Simulation summary

Formula & Symmetry & System & Method & Remark & Result & measured \\
\hline
rhombohedral In$_{3}$Te$_{2}$Se$_{2}$ & #166 & - & r2SCAN+rVV10 & - & calculated band gap 0.00 eV & - \\
Rh3Te2 & Cmcm & (100) surface & r2SCAN+rVV10 & - & surface energy 1.09 J/m² & - \\
orthorhombic TmAcO$_{3}$ & #62 & - & r²SCAN & 4f moments left out & net magnetic moment 0.00 μB per atom & - \\
cubic Ba$_{6}$CeO$_{8}$(111) slab & #225 & - & r²SCAN & - & surface energy 0.70 J/m² & - \\
MgZn2P2 & P-3m1 & - & r2SCAN, harmonic & - & lowest optical phonon at Γ (negative if imaginary) by r2SCAN 99 cm⁻¹; highest phonon at Γ without the LO shift by r2SCAN 302 cm⁻¹; lowest phonon among the waves that double the cell (negative if imaginary) by r2SCAN 60 cm⁻¹; most imaginary phonon (negative, or 0 if there is none) by r2SCAN 0 cm⁻¹; top of the phonon spectrum by r2SCAN 345 cm⁻¹; mean phonon frequency by r2SCAN 193 cm⁻¹ & - \\
cubic Fe$_{7}$Ni & #229 & - & r²SCAN & - & ratio of the second-greatest to the greatest of the three principal plasma energies 1; share of sunlight that a flat surface absorbs 37 %; transmittance of daylight through a film 10 nm thick 24 %; plasmonic quality −ε1/ε2 at 633 nm 0.19; reflectance at 633 nm 57 %; contrast of the reflectance between polarisations at 633 nm 0 points & - \\
orthorhombic NO$_{3}$Br & #19 & - & HSE06 & - & calculated band gap 3.69 eV & - \\
tetradymite (Bi$_{2}$Te$_{2}$S) & - & - & vdW-DF-cx & - & volume 31.0 Å³ per atom & volume = 32.29 Å³/atom (diffraction) \\